* CuCd2GaTe4 (space group Pmn21): M11 onset of strong absorption (10 per μm) 6.092 eV, reflectance at 589 nm 13.98 %, refractive index at 589 nm 2.195, refractive index at 193 nm 2.967, extinction coefficient at 193 nm 0.344
* Bi4Sn3O12 (space group I4/mmm), on the lattice of Bi4Ti3O12: rev-vdW-DF2 calculated band gap 1.8 eV
* triclinic AlSSbSe3 (space group P1, triclinic): HISS+SOC calculated band gap 2.7 eV
* tetragonal Ni4SbSn (space group P4mm, tetragonal): SevenNet-l3i5 (machine-learned potential) elastic constant C44 19.92 GPa, Poisson's ratio (Hill average) 0.399, longitudinal speed of sound in a polycrystal 4.306 km/s, transverse speed of sound in a polycrystal 1.768 km/s, elastic Debye temperature 243.6 K
* cubic ordered IrAl0.5Ga0.5 (space group Fm-3m, cubic): HSE06 hybrid DFT energy of formation -0.9 eV per atom
* tetragonal Pt2Si2U (space group I4/mmm, tetragonal): HSE12 calculated band gap 0.0 eV [experiment: Pt2Si2U (P4/nmm): band gap = 0 eV (a metal, no gap)]
* tetragonal Ag2CaSnTe4 (space group I-42m, tetragonal): HSE06 hybrid DFT density 5.078 g/cm³, mean distance to the nearest neighbour 2.819 Å, lattice constant a 6.815 Å, lattice constant c 12.46 Å, mean distance from the Te site to its 4 nearest neighbours 2.876 Å
* Li2PbSnS2Se2 (space group P-42m), P2 order with 67% unlike pairs: PBE0 calculated band gap 3.1 eV
* tetragonal CdPb4Se5 (space group I4/mmm, tetragonal): GFN1-xTB (tight binding) bulk modulus 72 GPa
* cubic hafnium monosilicide (space group F-43m, cubic): DFT (PBEsol) volume 27 Å³ per atom [experiment: HfSi (Pnma): volume = 16.97 Å³/atom (diffraction)]
* monoclinic Ni7PdSi8 (space group Cm, monoclinic), +2% (010) biaxial strain: r2SCAN meta-GGA lattice constant a 11.54 Å, lattice constant b 6.446 Å, lattice constant c 5.321 Å, density 6.227 g/cm³, mean distance to the nearest neighbour 2.290 Å, shortest distance from Ni to its first shell of neighbours 2.260 Å
* triclinic Br2PdS6 (space group P-1, triclinic), uniaxial strain ε = -1% along [001]: rev-vdW-DF2 hole mass (harmonic mean over directions) 1.213 m_e, energy relative to the unstrained cell 0.166 meV/atom, uniaxial stress, positive in tension -0.199 GPa